DFT results

Bi$_{4}$MnGa$_{7}$O$_{18}$ [P2] was studied in PBE+U, where its unit-cell parameter a equals 7.994 angstrom, its b-axis length equals 5.995 angstrom, its c equals 8.566 angstrom and its β angle of the conventional unit cell equals 90.80 deg.
Within rev-vdW-DF2, WMo$_{3}$Te$_{8}$ [Pmm2] (uniaxial strain ε = +0.5% along [100]) is found to have a unit-cell parameter a of 3.552 angstrom, a b-axis length of 14.06 angstrom, a c of 6.117 angstrom, a density ρ of 8.112 g/cm³, a mean nearest-neighbor separation of 2.731 angstrom and a smallest first-neighbour distance of tellurium of 2.730 angstrom.
Within DFT (PBEsol), HfRuNiSi$_{2}$ [I$\bar{4}$m2] is found to have a unit-cell parameter a of 3.784 angstrom, a c of 9.852 angstrom, a density ρ of 9.285 g/cm³ and a mean nearest-neighbor separation of 2.422 angstrom.
TiBiFe2O6 [R3] (-2.25% uniaxial strain along [0001]) was studied in DFT (PBEsol) (remark: not the ground state), where its unit-cell parameter a equals 5.328 angstrom, its c equals 13.87 angstrom, its density ρ equals 6.787 g/cm³, its mean nearest-neighbor separation equals 1.981 angstrom, its smallest first-neighbour distance of iron equals 1.948 angstrom and its maximum first-shell Fe–neighbour separation r$_{max}$ equals 2.159 angstrom.
Within DFT (PBE), WMoO$_{4}$ [Cmmm] is found to have a unit-cell parameter a of 7.012 angstrom, a b-axis length of 7.044 angstrom, a c of 2.719 angstrom, a density ρ of 8.503 g/cm³, a mean nearest-neighbor separation of 1.979 angstrom and a smallest first-neighbour distance of tungsten of 1.958 angstrom.
Within DFT (PBEsol), CoFe [P2$_{1}$/m] is found to have a unit-cell parameter a of 2.432 angstrom, a b-axis length of 3.947 angstrom, a c of 4.629 angstrom, a density ρ of 8.724 g/cm³, a mean nearest-neighbor separation of 2.395 angstrom and a β angle of the conventional unit cell of 100.5 deg. In the lab, CoFe (wairauite, Pm-3m) shows a density of 8.2 g/cm³.
Within DFT (PBEsol), Li$_{3}$AgF$_{4}$ [R$\bar{3}$m] is found to have a unit-cell parameter a of 2.883 angstrom, a c of 31.30 angstrom, a density ρ of 4.527 g/cm³ and a mean nearest-neighbor separation of 2.064 angstrom.
Within DFT (PBE), Nb2MnC2 [P4/mbm] is found to have a unit-cell parameter a of 5.955 angstrom and a c of 3.115 angstrom.
W2MoGe3Si3 [Cm] (+1.5% biaxial strain in the (001) plane) was studied in DFT (PBE), where its unit-cell parameter a equals 12.51 angstrom, its b-axis length equals 4.717 angstrom, its c equals 4.630 angstrom, its density ρ equals 9.485 g/cm³, its mean nearest-neighbor separation equals 2.634 angstrom and its smallest first-neighbour distance of silicon equals 2.597 angstrom.
Within r2SCAN meta-GGA, Au$_{2}$P$_{3}$ [C2/m] (uniaxial strain ε = +3% along [001]) is found to have a unit-cell parameter a of 5.843 angstrom, a b-axis length of 14.28 angstrom, a c of 4.872 angstrom, a density ρ of 8.356 g/cm³, a mean nearest-neighbor separation of 2.267 angstrom and a smallest first-neighbour distance of phosphorus of 2.210 angstrom. In the lab, Au2P3 (C2/m) shows a = 5.863, b = 14.439, c = 4.674 Å (X-ray diffraction, on the paper's own axes).
Within DFT (PBEsol), W$_{3}$MoSi$_{8}$ [C2/m] (at a pressure of 5 GPa) is found to have a unit-cell parameter a of 12.31 angstrom, a b-axis length of 3.179 angstrom, a c of 8.406 angstrom, a density ρ of 9.204 g/cm³, a mean nearest-neighbor separation of 2.583 angstrom and a smallest first-neighbour distance of tungsten of 2.592 angstrom.
Within DFT (PBEsol), MgCdGa [I$\bar{4}$m2] is found to have a unit-cell parameter a of 4.754 angstrom, a c of 6.029 angstrom, a density ρ of 5.033 g/cm³ and a mean nearest-neighbor separation of 2.814 angstrom.